Calculated properties

1. TaNbV2O10 [Pm], -1% uniaxial strain along [010]: PBE hole mass (harmonic mean over directions) 2.800 m_e, energy relative to the unstrained cell 0.901 meV/atom, uniaxial stress, positive in tension -1.977 GPa
2. Co₃Fe₂Ni₅ [P4/mmm, no. 123]: PBE net magnetic moment 1.4 μB per atom
3. Ga₂SeS [P-6m2, no. 187], ε_[11-20] = -1.6%, uniaxial: PBE+D3(BJ) lattice constant c 15.71 Å, density 4.536 g/cm³, mean distance to the nearest neighbour 2.409 Å, shortest distance from Ga to its first shell of neighbours 2.370 Å, longest distance from Ga to its first shell of neighbours 2.459 Å, mean transverse strain 0.381 %
4. MgLa₂O₄ [I4/mmm, no. 139]: LAK computed band gap 3.0 eV
5. Th2GaH4 [I4/mcm]: r2SCAN density of states within about 0.4 eV of the Fermi level 0.236 states/eV per atom, shear modulus (Hill average) 67.62 GPa, Young's modulus (Hill average) 166.8 GPa, elastic constant C11 194.5 GPa, elastic constant C12 56.27 GPa, elastic constant C13 56.18 GPa
6. CsNaPb₂I₆ [P4/mmm, no. 123]: PBEsol formation energy -1.0 eV per atom
7. cubic K₂PtI₆: PBE volume 41 Å³ per atom [experiment: K2PtI6 (P4/mnc): volume 37.90 Å³/atom (diffraction)]
8. TaMo₅N₆ [C2/m, no. 12], P = 2 GPa: PBEsol density of states within about 0.4 eV of the Fermi level 0.429 states/eV per atom